At the HSE06 level, GaIn6P7 (R3m) (on the lattice of In6GaAs7) shows a calculated E_g of 0.7 eV.

According to B3LYP, AlGa3InAs5 (R3m) has a calculated E_g of 0.8 eV.

According to HSE03, Nb5Ti (Cmmm) (at 5 GPa) has a calculated E_g of 0.0 eV.

According to GGA-PBEsol, In4AlGaP4Sb2 (P1) (remark: doubtful: the gap is so narrow that the bands may be crossed or inverted) has a calculated E_g of 0.1 eV.

At the M11-L level, BaSeBr (Immm) shows a calculated E_g of 2.0 eV.

At the HSE06+D3(BJ) level, Nb2SO3 (Pm) (remark: doubtful) shows a calculated E_g of 0.5 eV.

At the r²SCANh level, Pt2ZnMgO6 (R3) shows a calculated E_g of 2.2 eV.

At the HSEsol level, GaNb (Cmcm) (-1.5% biaxial strain in the (010) plane, other dimensions held) shows a calculated E_g of 0.0 eV.

According to HSE06, CdHg3SSeTe2 (Amm2) has a calculated E_g of 0.2 eV.

According to HSE06, AlTaSeCl4 (C2) has a calculated E_g of 1.4 eV.

According to HISS, PdHfGeSi (Pmn21) has a calculated E_g of 0.0 eV.

According to GGA-PBEsol, AlSbO3 (R3m) has a calculated E_g of 2.9 eV.

According to HSE06, ordered GaP0.8Sb0.2 (Imm2) (+0.5% biaxial strain in the (100) plane) has a calculated E_g of 1.3 eV.

At the LDA level, MnAuRhTa (I-4m2) shows a calculated E_g of 0.0 eV.

At the GGA-PBEsol level, ZrWCoSi2 (I-4m2) (+3% biaxial strain in the (110) plane) shows a calculated E_g of 0.0 eV.

At the r²SCANh level, ScAl4N5 (I-4m2) (-2.25% uniaxial strain along [100]) shows a calculated E_g of 3.7 eV. Experimentally, Al0.8Sc0.2N (alloy, P63mc) has a band gap of 5.0 eV (film, absorption edge from spectroscopic ellipsometry).